r²SCAN run on monoclinic Nb2WTiC4 (niobium tungsten titanium carbide) (space group Cm) finished: mean distance from the Ti site to its 6 nearest neighbours = 2.249 Å
r²SCAN run on cubic intermetallic Ta2WNb (space group F-43m) finished: density = 15.23 g/cm³, mean distance to the nearest neighbour = 2.828 Å, lattice constant a = 6.531 Å, mean distance from the Nb site to its 8 nearest neighbours = 2.828 Å
HSE06 run on orthorhombic Sc2RuP (scandium ruthenium phosphide) (space group Amm2) finished: volume = 17.5 Å³/atom
SCAN+rVV10 run on orthorhombic intermetallic WCu (space group Pmmn) finished: density of states within about 0.2 eV of the Fermi level = 0.406 states/eV per atom, mean Fermi velocity = 5.509 10⁵ m/s
LAK run on trigonal Si5C (space group P3m1) finished: volume = 17.0 Å³/atom
r²SCAN run on tetragonal Re3Si4 (rhenium silicide) (space group I4/mmm), cell parameters taken from Mn3Si4 finished: mean distance to the nearest neighbour = 2.387 Å, mean distance from the Re site to its first shell of neighbours = 2.543 Å
PBEsol run on monoclinic intermetallic Mg6Hf2ZrIn3 (space group C2/m), 8 GPa (remark: without LO-TO splitting) finished: highest zone-center phonon = 329 cm-1
MACE-MPA-0 (machine-learned potential) run on orthorhombic CaYbCo4Ge4 (calcium ytterbium cobalt germanide) (space group Cmmm) finished: bulk modulus = 106 GPa
TASK run on rhombohedral Ga2Al3P3As2 (space group R3m) finished: theoretical band gap = 2.12 eV
r²SCAN run on In3GaAlP5 (space group Imm2) finished: lattice constant a = 4.042 Å, lattice constant b = 4.042 Å, lattice constant c = 28.75 Å, density = 4.215 g/cm³, mean distance to the nearest neighbour = 2.452 Å
r²SCAN run on tetragonal intermetallic MgVRu2 (space group P4/mmm) finished: resistivity at 300 K = 16.7 μΩ cm
HSE06 run on trigonal Ca3Cu2Zn2P4 (calcium copper zinc phosphide) (space group P-3m1), -3% axial strain in the [0001] direction finished: volume = 18.6 Å³/atom [expt.: unstrained Ca3Cu2Zn2P4 (P-3m1): volume 18.71 Å³/atom (diffraction)]
r²SCAN run on Ir4Cd4AlB (space group C2/m), on the lattice of Ir4In4AlB finished: theoretical band gap = 0.00 eV
PBEsol run on cubic intermetallic HfMoZn4 (space group F-43m) finished: Drude plasma energy (mean over directions) = 2.441 eV, resistivity times mean free path, ρλ (mean over directions) = 25.87 10⁻¹⁶ Ω m², Poisson's ratio (Hill average) = 0.254, longitudinal speed of sound in a polycrystal = 5.210 km/s, transverse speed of sound in a polycrystal = 2.994 km/s, elastic Debye temperature = 406.2 K
r²SCAN run on full-Heusler MnRh2Sb (space group Fm-3m) finished: lowest optical phonon at the zone centre (negative if imaginary) = 141.3 cm⁻¹
HSE12 run on trigonal BaSrZn2Si2 (barium strontium zinc silicide) (space group P-3m1) finished: shear modulus (Hill average) = 40.71 GPa, Young's modulus (Hill average) = 96.09 GPa, elastic constant C11 = 123.8 GPa, elastic constant C12 = 18.99 GPa, elastic constant C13 = 25.28 GPa, elastic constant C33 = 74.08 GPa